Simulation summary

Task: estimate the MACE-MPA-0 (machine-learned potential) result for NbMoCN (space group P3m1).
Answer: atomic volume 11 A^3/atom

Task: estimate the PBE result for FeCo (space group Pm-3m, #221).
Answer: atomic volume 12 A^3/atom
In experiments on it, the volume is 11.66 Å³/atom (diffraction).

Q: What does PBE give for ZrHfO4 (space group P-4m2, #115) (uniaxial strain ε = -2% along [100])?
A: The atomic volume is 11 A^3/atom.

Q: What does PBE give for Dy2Ti3Ni7 (space group P-3m1)?
A: The atomic volume is 15 A^3/atom.

Q: What does PBE give for Ni3PtSi4 (space group R3, #146) (-4.5% equibiaxial strain in (0001))?
A: The atomic volume is 12 A^3/atom.

Q: What does PBE give for CrGa4 (space group Immm) (remark: not the ground state)?
A: The atomic volume is 19 A^3/atom.

Task: estimate the SevenNet-l3i5 (machine-learned potential) result for MnP (space group Pnma, #62).
Answer: atomic volume 12 A^3/atom
As measured, MnP (Pnma) has a volume of 12.34 Å³/atom (diffraction).

Q: What does rev-vdW-DF2 give for BiZnPbCl (space group P-6m2, #187) (-1% equibiaxial strain in (0001))?
A: The atomic volume is 27 A^3/atom.

Q: What does PBEsol give for cubic perovskite CaSnO3 (space group Pm-3m)?
A: The atomic volume is 13 A^3/atom.
In experiments on it, the volume is 10.97 Å³/atom (diffraction).

Task: estimate the rev-vdW-DF2 result for Ni3GeO4 (space group Cm, #8) (uniaxial strain ε = +1% along [001]).
Answer: atomic volume 10 A^3/atom

Q: What does PET-MAD-S 1.6 (machine-learned potential) give for W3Ti5C4 (space group R3m, #160) (-1% equibiaxial strain in (0001))?
A: The atomic volume is 13 A^3/atom.

Task: estimate the MACE-MPA-0 (machine-learned potential) result for NiZrGe2 (space group Pmn2_1, #31).
Answer: atomic volume 16 A^3/atom